Computed values

platinum disulfide (space group P-3m1), ε_biax = +1.6% in the (0001) plane | PBE+D3(BJ) | unit-cell edge length a: 3.641 angstrom | unit-cell edge length c: 4.551 angstrom | density: 8.237 g/cc | mean nearest-neighbor separation: 2.408 angstrom | distance from platinum to the closest atom in its first coordination shell: 2.408 angstrom | longest Pt–neighbour distance in the first coordination sphere: 2.408 angstrom; vs observed: unstrained PtS2 (Cd(OH)2 type, P-3m1): a = 3.543, c = 5.039 Å (293 K, X-ray powder diffraction); unstrained PtS2 (P-3m1): density = 7.85 g/cm³ (300 K)
Pb3ZrTi2O9 (space group Pm), uniaxial [001] strain of -0.8% | GGA-PBEsol | longest Ti–neighbour distance in the first coordination sphere: 2.237 angstrom | average Poisson strain: 0.257 %
Mg3Zn3S5Se (space group P3m1), -2.25% uniaxial strain along [11-20], other dimensions held | LAK | harmonic mean of the directional hole effective masses: 0.523 m_e
NaCl-type cerium monoxide, ε_biax = -1% in the (111) plane | PBE+SOC | Fermi velocity averaged over the Fermi surface: 1.617 10⁵ m/s
Pt4SSe4Te3 (space group P3m1) | PBE+D3(BJ) | unit-cell edge length a: 3.860 angstrom | unit-cell edge length c: 19.43 angstrom | density: 10.01 g/cc | mean nearest-neighbor separation: 2.577 angstrom | distance from tellurium to the closest atom in its first coordination shell: 2.635 angstrom | longest Te–neighbour distance in the first coordination sphere: 2.667 angstrom
HfTaSSe3 (space group P3m1) | PBE+D3(BJ) (remark: without LO-TO splitting) | top zone-centre optical mode: 336 cm^-1
WPtS2Se2 (space group P3m1) | rev-vdW-DF2 | density: 8.221 g/cc | mean nearest-neighbor separation: 2.459 angstrom | unit-cell edge length a: 3.472 angstrom | unit-cell edge length c: 11.63 angstrom | average distance from the W site to its 6 nearest neighbors: 2.519 angstrom
Sr2HfSnO6 (space group P4/mmm), pressure: 4 GPa | PET-MAD-S 1.6 (machine-learned potential) | cell volume per atom: 13 Å³/atom
YSc2N3 (space group P-3m1) | GGA-PBEsol (remark: doubtful) | Voigt–Reuss–Hill shear modulus: 147.1 GPa | E_VRH: 352.7 GPa | elastic constant C11: 387.1 GPa | elastic constant C12: 99.94 GPa | elastic constant C13: 95.90 GPa | elastic constant C33: 401.7 GPa
Ag2Co2AlGaO6 (space group Pmm2), spin-paired calculation | r²SCAN (remark: doubtful: it includes the strain energy of another functional's geometry) | energy relative to the ferromagnetically initialized state: 1169 meV per Co atom
TiVO4 (space group Cmmm), ε_biax = -0.8% in the (100) plane | GGA-PBE | electronic density of states near the Fermi level (within about 0.2 eV): 0.447 states/eV per atom | spin polarisation in the vicinity of the Fermi level: 99.72 % | maximum spin magnetic moment on a single atom: 1.079 μ_B
Cs2SiP2 (space group Ibam), uniaxial [010] strain of -1% | GGA-PBEsol | unit-cell edge length a: 7.412 angstrom | unit cell dimension b: 13.93 angstrom | unit-cell edge length c: 6.145 angstrom | density: 3.725 g/cc | mean nearest-neighbor separation: 2.746 angstrom | distance from silicon to the closest atom in its first coordination shell: 2.279 angstrom; vs observed: Cs2SiP2 (Ibam): a = 7.462, b = 14.127, c = 6.196 Å (diffraction, on the paper's own axes)
ordered Ge0.25Si0.75O2 (space group C2/m), ε_biax = -1% in the (100) plane | PET-MAD-S 1.6 (machine-learned potential) | cell volume per atom: 8 Å³/atom
Mg4GeSiO8 (space group P3m1), uniaxial [0001] strain of -0.8% | GGA-PBEsol | electron effective mass m*: 0.41 m_e
PtAgCuAl (space group Pmmm), -0.5% uniaxial strain along [010] | r²SCAN | cell volume per atom: 14 Å³/atom
MoSeTe, sheet | GGA-PBEsol (remark: doubtful) | electron affinity (EA): 4.1 eV